Calculated properties

Calculations on InSeI (space group C2/m) with HSE06+D3 yield a theoretical min. direct gap of 2.244 eV.
With HSE06, we obtain for Al4TiGeO10 (space group Amm2) a theoretical bandgap energy of 5.07 eV.
With N12-SX, we obtain for Cs4TlCl5 (space group I4) (-2.4% uniaxial strain along [100]) a theoretical min. direct gap of 5.258 eV.
Calculations on InGa5N6 (space group P3m1) with r²SCAN+SOC yield a theoretical bandgap energy of 1.18 eV.
With PBEsol, we obtain for BaSr3Zn4O8 (space group Pm) a conduction-band effective mass of 0.31 m_0.
Calculations on TaNb2C3 (space group P-62c) with TM (remark: doubtful: the cell and its end members may not have kept one structure) yield an enthalpy of mixing ΔH_mix from the P-62m end members TaC and NbC of -15.23 meV per atom.
Calculations on Mg2CdZnO4 (space group R3m) with HSE06 yield a theoretical bandgap energy of 3.07 eV.
Calculations on YLuO3 (space group Pnma) with r²SCAN yield a mean atomic volume of 13.5 Å³ per atom.
With PET-MAD-S 1.6 (machine-learned potential), we obtain for InScMo2O8 (space group P-3m1) a G_VRH of 18.98 GPa, an aggregate Young's modulus Y (VRH) of 48.32 GPa, an elastic stiffness constant C11 of 86.65 GPa, an elastic stiffness constant C12 of 40.25 GPa, an elastic stiffness constant C13 of 17.82 GPa and an elastic stiffness constant C33 of 35.84 GPa.
Calculations on L12 Pt3Ni (space group Pm-3m) with r²SCAN+rVV10 yield a mean atomic volume of 14.2 Å³ per atom.
Calculations on YNi3Mn2 (space group P6/mmm) with HSE06 yield a formation energy per atom of -0.30 eV atom⁻¹.
Calculations on TaMn2S6 (space group C2/m) with r²SCAN+rVV10 yield a magnetization M of 0.58 Bohr magnetons per atom.
With MS0, we obtain for GaAsO4 (space group I41/amd) a mean atomic volume of 10.5 Å³ per atom. In the lab, GaAsO4 (P3121) shows a volume of 13.63 Å³/atom (293 K, diffraction).
Calculations on Zn2Sn2AsBi2Sb (space group P1) with SevenNet-l3i5 (machine-learned potential) yield a mean atomic volume of 32.5 Å³ per atom.
Calculations on CuGeNS (space group P63mc) with SevenNet-0 (machine-learned potential) (remark: without LO-TO splitting) yield a highest Γ-point phonon frequency of 887 cm^-1.
Calculations on Sc2ZnIn (space group Fm-3m) (on the lattice of Sc2ZnAl) with WC yield a DOS near EF (about ±0.2 eV) of 0.787 states/eV per atom and an average vF of 2.554 10⁵ m/s.